## WC-type niobium(III) nitride
DFT (PBE) results
calculated density: 8.123 g/cm3
average nearest-neighbor distance ⟨d$_{NN}$⟩: 2.235 Å
unit-cell edge length a: 2.960 Å
cell length c: 2.881 Å
minimum nearest-neighbour distance for Nb: 2.235 Å
experimental value: a = 2.95, c = 2.772 Å (WC type, N-deficient, NbN0.80-NbN0.90); NbN (phase not stated): density 8.4 g/cm³ (298 K)

## O$_{4}$SiSn in Cmmm, orthorhombic, +1.6% biaxial strain in the (100) plane
r²SCAN+D3(BJ) results
computed band gap E$_{g}$: 2.24 eV

## Al$_{3}$C$_{4}$Hf$_{2}$ in P6$_{3}$/mmc, hexagonal
r2SCAN meta-GGA results
unit-cell edge length a: 3.324 Å
cell length c: 22.05 Å
calculated density: 7.647 g/cm3
average nearest-neighbor distance ⟨d$_{NN}$⟩: 2.095 Å

## cubic tripotassium bismuthide in Fm$\bar{3}$m, cubic
SevenNet-l3i5+D3(BJ) (machine-learned potential) results
volume: 38.9 Å³ per atom
experimental value: K3Bi (P63/mmc): volume 45.17 Å³/atom (diffraction)

## t-hafnium(IV) oxide, +1% uniaxial strain along [001], other dimensions held
DFT (PBE) results
remark: without LO-TO splitting
highest optical phonon frequency at Γ: 658 cm⁻¹
experimental value: unstrained HfO2 (P21/c): highest zone-centre phonon 773 cm⁻¹ (Raman scattering)

## Ge$_{4}$Si$_{3}$Sn in P$\bar{4}$3m, cubic
HSE06@PBE results
computed band gap E$_{g}$: 0.74 eV

## CuLaO$_{4}$Sr in I4mm, tetragonal, -1.5% biaxial strain in the (001) plane
DFT (PBEsol) results
volume: 12.7 Å³ per atom

## Sr2ZrTiO6 in Amm2, at 6 GPa
LDA+U results
remark: doubtful
electron effective mass m*: 1.74 m0

## Al$_{4}$HfO$_{10}$Ti in Amm2, orthorhombic, -1.2% biaxial strain in the (001) plane
DFT (PBEsol) results
volume: 10.4 Å³ per atom

## body-centered tetragonal zinc monoxide
revPBE results
remark: doubtful: it includes the strain energy of another functional's geometry
energy relative to zinc blende: 10.08 meV/atom

## AuH$_{4}$Na$_{3}$O$_{4}$ in Cm, monoclinic
HSE06@PBE results
computed band gap E$_{g}$: 1.35 eV

## FeH$_{2}$MnO$_{4}$ in Pmc2$_{1}$, orthorhombic, at 6 GPa
r2SCAN meta-GGA results
unit-cell edge length a: 3.007 Å
lattice parameter b: 4.451 Å
cell length c: 9.661 Å
calculated density: 4.542 g/cm3
average nearest-neighbor distance ⟨d$_{NN}$⟩: 1.373 Å
shortest O nearest-neighbour distance: 0.997 Å

## SeTeZn$_{2}$ in P3m1, trigonal, +0.75% biaxial strain in the (11-20) plane
DFT-LDA results
energy difference ΔE with respect to the unstrained lattice: 0.976 meV/atom
mean in-plane stress σ$_{∥}$ (positive = tensile): 0.847 GPa

## AlGaInO$_{6}$Sc in Cm, monoclinic, +1.5% biaxial strain in the (001) plane, other dimensions held
DFT (PBE) results
energy difference ΔE with respect to the unstrained lattice: 5.179 meV/atom
mean in-plane stress σ$_{∥}$ (positive = tensile): 4.772 GPa

## AlTaO4 in C2/m, -2.25% uniaxial strain along [010]
DFT (PBEsol) results
remark: doubtful
electron effective mass m*: 1.26 m0

## ReTaS2Te2 in Imm2, biaxially strained by +3% in the (010) plane, cell otherwise fixed
SevenNet-0 (machine-learned potential) results
remark: doubtful: it relaxed to a cell whose proportions differ from the given one's by over 8%
energy difference ΔE with respect to the unstrained lattice: 11.15 meV/atom
mean in-plane stress σ$_{∥}$ (positive = tensile): 2.326 GPa

## CoFe in Amm2, -1% uniaxial strain along [001]
EAM (force field) results
energy difference ΔE with respect to the unstrained lattice: 0.634 meV/atom
uniaxial stress (+ tensile, − compressive): -1.758 GPa

## sodium manganese(III) oxide in P$\bar{1}$, triclinic, at 4.5 GPa
DFT (PBE) results
calculated density: 4.281 g/cm3
average nearest-neighbor distance ⟨d$_{NN}$⟩: 2.020 Å
mean distance d$_{avg}$ of the 2 nearest atoms from the Na site: 2.329 Å
experimental value: NaMnO2 (β, Pmmn) at ambient pressure: density 4.2 g/cm³

## HfV3O8 in Immm
PET-OMat-S (machine-learned potential) results
incompressibility: 217 GPa

## Mg$_{3}$Se$_{4}$Zn in Cmmm, orthorhombic
DFT (PBEsol) results
formation energy from the elements: -1.03 eV/atom

## HfTiVN3 in P3m1
PET-OMAD-S (machine-learned potential) results
volume: 9.7 Å³ per atom

## GeO$_{8}$SiZr$_{2}$ in I$\bar{4}$, tetragonal, -3% uniaxial strain along [100]
PET-OMAD-S (machine-learned potential) results
volume: 10.0 Å³ per atom

## CHf$_{4}$N$_{4}$Zr in R3m, rhombohedral, +2% biaxial strain in the (0001) plane, other dimensions held
DFT (PBE) results
computed band gap E$_{g}$: 0.00 eV

## thallium monoiodide, isolated sheet
HSE06@PBE results
computed band gap E$_{g}$: 3.34 eV

## Eu$_{3}$F$_{2}$In$_{2}$O$_{5}$ in I4/mmm, tetragonal, on the lattice of Ba3In2O5F2
r2SCAN meta-GGA results
largest local magnetic moment (spin contribution): 6.924 μB

## Fe2Co5Ni in P4/mmm, -1% uniaxial strain along [001]
PET-OMat-S (machine-learned potential) results
volume: 11.0 Å³ per atom

## monoclinic zirconium(IV) oxide in P2$_{1}$/c, monoclinic
HSE06+D3(BJ)-ATM results
computed band gap E$_{g}$: 5.19 eV
experimental value: band gap 5.5 eV

## GaS$_{3}$Sc in P3m1, trigonal
PBE+D3(BJ) results
computed band gap E$_{g}$: 1.30 eV

## Sr2ZrVO6 in P4/mmm, +4.5% biaxial strain in the (001) plane
LAK results
remark: doubtful: it includes the strain energy of another functional's geometry
energy difference ΔE with respect to the unstrained lattice: 53.97 meV/atom

## Ga$_{5}$In$_{3}$N$_{8}$ in P3m1, trigonal
PET-OMAD-S+D3(BJ) (machine-learned potential) results
remark: without LO-TO splitting
highest optical phonon frequency at Γ: 701 cm⁻¹

## Mo$_{3}$S$_{8}$W in Pmm2, orthorhombic, +0.8% biaxial strain in the (001) plane
HSE06@PBE results
computed E$_{g}$^dir: 1.965 eV

## AgAl$_{2}$Cu in P2/m, monoclinic, +1.2% biaxial strain in the (001) plane
PET-OMAD-S (machine-learned potential) results
energy difference ΔE with respect to the unstrained lattice: 2.141 meV/atom
mean in-plane stress σ$_{∥}$ (positive = tensile): 1.893 GPa